Simulation summary

DFT (PBEsol) predicts that Nb$_2$O$_5$ (space group Pmmn, #59) has a length of lattice vector a of 3.807 angstrom, a b lattice parameter of 12.82 angstrom, a lattice constant c of 3.966 angstrom, a mass density of 4.560 g/cm³, an average nearest-neighbour interatomic distance of 1.843 angstrom and a min. internuclear distance of 1.761 angstrom. Experiment gives Nb2O5 (phase not stated) a density of 4.47 g/cm³. DFT (r2SCAN) gives wurtzite InN (space group P63mc) (remark: doubtful: so small a gap may close between the k-points) a calculated bandgap energy of 0.07 eV. As measured, it has a band gap of 0.7 eV (300 K, direct). DFT (PBEsol) gives a neutral O vacancy (site 2 of 6) in Pb3ZrTi2O9 (space group P4mm) (30-atom cell) an average outward breathing displacement of the defect's nearest neighbours of 0.248 angstrom and a maximum host-atom displacement Δr$_{max}$ of 0.248 angstrom. PET-OMat-S (machine-learned potential) gives TaHfC$_2$ (space group P4/mmm, #123) a lowest zone-centre optic mode frequency (negative when imaginary) of 159.1 cm^-1. DFT (PBE) predicts that Ir substituting for Os in omeiite (OsAs2) (space group Pnnm) (under +0.5% of biaxial strain in the (010) plane, 1 in 8) has a calculated maximum bandgap in the neighbourhood of the Fermi energy of 0.399 eV and a calculated gap between the highest occupied and lowest unoccupied levels of 0.000 eV. Experimentally, undoped OsAs2 (Pnnm) has an optical gap of 0.9 eV (300 K, direct). DFT (PBE) gives the ordered Ga$_{0.5}$Al$_{0.5}$N (11$\bar{2}$0) surface (space group P3m1, #156) (t$_{film}$ = 9.5 Å) a calculated direct gap E$_g$,dir of 2.217 eV. rev-vdW-DF2 predicts that NbW3Se8 (space group Pm) has a density of states within about 0.4 eV of the Fermi energy of 0.364 states/eV per atom. hybrid DFT (HSE06) gives the (010) surface of In2AlPAs2 (space group Cm) (8.3 Å film) a calculated direct gap E$_g$,dir of 2.109 eV. DFT (PBEsol) gives Fe4Ni (space group C2/m) a min. internuclear distance of 2.401 angstrom. DFT (r2SCAN) predicts that beta-Nb2N (space group P-31m) (remark: doubtful: it includes the strain energy of another functional's geometry) has an E$_{form}$ of -1.05 eV per atom. In experiments on it, the formation enthalpy is -255.6 kJ/mol (298.15 K, combustion bomb calorimetry). rev-vdW-DF2 gives a neutral Sb vacancy (next to 1 Al, 2 Ga and 1 In) in In2GaAlSb4 (space group P1) (32-atom cell, from the pure elements) (remark: doubtful: it includes the strain energy of another functional's geometry) a ΔE$_f$ of 2.28 eV. DFT (PBEsol) predicts that ordered Ga$_{1.5}$Al$_{0.5}$NP (space group Cmm2, #35) has a calculated bandgap energy of 0.00 eV.